Computed values

- L12 ScAl₃ in Pm3̄m: optB86b-vdW unit-cell parameter a 4.090 angstrom; vs experimental value: a = 4.104 Å (cubic)
- CeRu4Sb12 in Im-3: DFT-PBEsol isotropic modulus of rigidity 60.8 GPa, tensile modulus (isotropic) 153 GPa, orientation-averaged Poisson's ratio 0.262, elastic modulus C11 219 GPa, elastic modulus C12 51.5 GPa, elastic modulus C13 51.5 GPa; vs experimental value: C11 155 GPa (filled skutterudite, single crystal, 4.2 K, ultrasonic phase comparison)
- orthorhombic MoI₂ in Cmce: PET-OMat (a learned potential that was trained on PBE), at its own relaxed structure and not DFT's cell volume per atom 40.5 Å³/atom; vs experimental value: volume 34.64 Å³/atom (diffraction)
- Sr5Nb4O15 in P-3c1: PBE+D3 static k value 71.2; vs experimental value: static permittivity 40 (polycrystal, 93% dense, microwave resonator)